Calculated properties

Calculations on InTe in R3m, no. 160 with PET-OMat-S+D3(BJ) (machine-learned potential) yield a bulk modulus of 24 GPa. Measurements on InTe (I4/mcm) find a bulk modulus of 28.7 GPa (high-pressure diffraction).
Calculations on bcc Rb with DFT-r2SCAN yield a bulk modulus of 3 GPa. Experimentally, it has a bulk modulus of 2.5 GPa (bcc).
Calculations on Sr4RhSbO8 in C2/m with MACE-MPA-0 (machine-learned potential) yield a bulk modulus of 105 GPa.
With PET-OMat-S (machine-learned potential), we obtain for K4CuCrS4 in I222 a bulk modulus of 26 GPa.
With PET-OMat-S (machine-learned potential), we obtain for NiPtGeSi in Pm, no. 6 a bulk modulus of 151 GPa.
Calculations on SnNiCu2 in Pm, no. 6 with MACE-MPA-0 (machine-learned potential) yield a bulk modulus of 126 GPa.
Calculations on CoZrP in F-43m, no. 216 with DFT-PBE yield a bulk modulus of 167 GPa.
Calculations on Ga4CdMgO8 in F-43m, no. 216 with SevenNet-0+D3(BJ) (machine-learned potential) yield a bulk modulus of 170 GPa.
Calculations on RuSe2 in P63/mmc, no. 194 with DFT (LDA) yield a bulk modulus of 64 GPa.
With MACE-MPA-0 (machine-learned potential), we obtain for VZrN2 in R-3m, no. 166 a bulk modulus of 223 GPa.
Calculations on Pd in Fm-3m with GFN1-xTB (tight binding) yield a bulk modulus of 150 GPa. Experimentally, Pd (Fm-3m) has a bulk modulus of 184 GPa (fcc).
Calculations on CaAl2Si2-type Cd2BaAs2 in P-3m1, no. 164 with DFT-PBE yield a bulk modulus of 45 GPa.
Calculations on face-centered cubic Au with r2SCAN+rVV10 yield a bulk modulus of 166 GPa. Experimentally, Au (Fm-3m) has a bulk modulus of 167 GPa (fcc, ultrasonic).
With PET-OMAD-S (machine-learned potential), we obtain for In2AuSb2 in P-1, no. 2 a bulk modulus of 57 GPa.
With GFN1-xTB (tight binding), we obtain for GaAs in P63/mmc, no. 194 a bulk modulus of 65 GPa. Experimentally, GaAs (phase not stated) has a bulk modulus of 78.4 GPa (77.4 K).
Calculations on Bi2Mg3 in P-3m1, no. 164 (keeping the Mg3Sb2 lattice) with PET-OMat-S+D3(BJ) (machine-learned potential) yield a bulk modulus of 59 GPa. In the lab, unstrained Bi2Mg3 (trigonal CaAl2Si2-type, P-3m1) shows a bulk modulus of 37 GPa (300 K, equation of state fit to powder XRD).
Calculations on α-MgCl2 in R-3m, no. 166 with DFT (LDA) yield a bulk modulus of 25 GPa.
Calculations on TaTi2HfSi8 in Pm, no. 6 with PET-MAD-S 1.6 (machine-learned potential) yield a bulk modulus of 141 GPa.
Calculations on AlGa3N3P in P3m1, no. 156 with MACE-MPA-0 (machine-learned potential) yield a bulk modulus of 117 GPa.
With PET-OMat-S (machine-learned potential), we obtain for MgGeN2 in R3m, no. 160 a bulk modulus of 125 GPa.
With PBE+D3(BJ), we obtain for GaInSe2 in R3m, no. 160 a bulk modulus of 28 GPa.
With PET-OMAD-S+D3(BJ) (machine-learned potential), we obtain for GaIn3Se4 in P3m1, no. 156 a bulk modulus of 36 GPa.
Calculations on Sn3SiO8 in R-3 with DFT-PBEsol yield a bulk modulus of 234 GPa.
With DFT-PBEsol, we obtain for BeSe in F-43m, no. 216 (keeping the BeS lattice) a bulk modulus of 150 GPa. When unstrained BeSe (zinc blende (B3), F-43m) is measured, the bulk modulus is 92.2 GPa (powder, 300 K).
Calculations on Pb2SSe in R-3m with SevenNet-0 (machine-learned potential) yield a bulk modulus of 45 GPa.
Calculations on BeGeAs2 in R3m, no. 160 with PET-MAD-S 1.6 (machine-learned potential) yield a bulk modulus of 67 GPa.
With PET-OMAD-S (machine-learned potential), we obtain for Ga2CaSe4 in I-4, no. 82 a bulk modulus of 27 GPa.
Calculations on PtLi in Pm-3m, no. 221 with AM05 yield a bulk modulus of 123 GPa.
Calculations on In3AlN4 in Pm-3m, no. 221 (keeping the ScIn3N4 lattice) with DFT-PBE yield a bulk modulus of 136 GPa.
Calculations on SnGeS4 in I-4 with PET-OMAD-S (machine-learned potential) yield a bulk modulus of 17 GPa.
With PET-MAD-S 1.6 (machine-learned potential), we obtain for rocksalt HfN a bulk modulus of 232 GPa. In the lab, it shows a bulk modulus of 260 GPa.
With DFT (LDA), we obtain for SbO in Pm-3m a bulk modulus of 127 GPa.